DFT results

SnGeO4 (I41md), (110) surface, 6.9 Å film / HSE06@PBE / calculated energy band gap 3.31 eV
CaC2-type lutetium dicarbide, (100) slab, 7.0 Å film / revPBE+D3(BJ) / calculated energy band gap 0.00 eV; vs measured: bulk LuC2 (I4/mmm): band gap = 0 eV (a metal, no gap)
LiBO2 (P21/c), (010) surface, 4.4 Å film / HSE06@PBE (remark: doubtful: the cell's symmetry or starting geometry may have kept it from a lower structure) / calculated energy band gap 7.07 eV; vs measured: bulk LiBO2 (P21/c): optical gap = 7.56 eV (vacuum-UV transmission cutoff)
GeSi₂C₂Sn (P3m1), (112̄0) slab, 5.3 Å film / GGA-PBE (remark: doubtful: the gap is so narrow that the bands may be crossed or inverted) / calculated energy band gap 0.09 eV